Computed values

With MACE-MPA-0 (machine-learned potential), we obtain for Al₄MoTi₃ [#5] a V/N of 16 Å^3/atom.
Calculations on WS3 [Im-3] with PET-OMAD-S (machine-learned potential) yield a V/N of 19 Å^3/atom.
When unstrained GeTe (Fm-3m) is measured, the volume is 27.27 Å³/atom (diffraction). Calculations on α-GeTe [R3m] (+2% uniaxial strain along [11-20]) with DFT (PBEsol) yield a V/N of 26 Å^3/atom.
With DFT (PBEsol), we obtain for ZnBa₂SeO₆ [#225] (biaxially strained by +2.4% in the (001) plane) a V/N of 13 Å^3/atom.
Calculations on Ir₅ZrP [#123] with r2SCAN+SOC yield a V/N of 15 Å^3/atom.
With r2SCAN+rVV10, we obtain for Zn₅S₂SeTe₂ [#8] (biaxially strained by -1% in the (001) plane) a V/N of 23 Å^3/atom.
Calculations on Pb₄SrSeS₄ [#44] with r2SCAN+rVV10+SOC yield a V/N of 27 Å^3/atom.
With SevenNet-0 (machine-learned potential), we obtain for CsClF [#139] a V/N of 30 Å^3/atom.
With HSE06 hybrid DFT, we obtain for SnNb₂Sc₂Ge [#74] a V/N of 20 Å^3/atom.
With r2SCAN+D3(BJ), we obtain for SnMg₂GeO₆ [#12] a V/N of 10 Å^3/atom.
With DFT (PBEsol), we obtain for CdCu₂SiSeTe₃ [#8] a V/N of 26 Å^3/atom.
Calculations on HgZnTe₂ [#156] (biaxially strained by +3% in the (112̄0) plane) with DFT (PBEsol) yield a V/N of 32 Å^3/atom.
Calculations on TaTlF₆ [#166] with DFT (PBEsol) yield a V/N of 17 Å^3/atom.
With HSE06 hybrid DFT, we obtain for MgTl2SiTe4 [I-42m] (-1.5% uniaxial strain along [100]) a V/N of 32 Å^3/atom.
With optB88-vdW, we obtain for BaSrTiTe2Se2 [P21] a V/N of 34 Å^3/atom.
With r2SCAN meta-GGA, we obtain for In₄NAs₃ [#25] a V/N of 25 Å^3/atom.
With optB86b-vdW, we obtain for GeBi₂Se₄ [#166] (under 0.5 GPa pressure) a V/N of 27 Å^3/atom.
Calculations on Ba2Sc2O5 [P4/mmm] (at 9 GPa) with LAK yield a V/N of 15 Å^3/atom.
With DFT (PBEsol), we obtain for antiperovskite AlY₃C a V/N of 23 Å^3/atom.
Calculations on SrIr2Si2 [I4/mmm] with OFR2 yield a V/N of 18 Å^3/atom.
Calculations on Ga₂ScN₃ [#44] with r2SCAN meta-GGA yield a V/N of 12 Å^3/atom.
With SevenNet-0 (machine-learned potential), we obtain for NiIr₅ [#123] (biaxially strained by +2% in the (110) plane) a V/N of 14 Å^3/atom.
Calculations on PbZnAg₂O₄ [#82] with r2SCAN meta-GGA yield a V/N of 15 Å^3/atom.
Calculations on Cd₃MgSSe₃ [#160] (biaxially strained by -1% in the (0001) plane) with PET-OMat-S (machine-learned potential) yield a V/N of 28 Å^3/atom.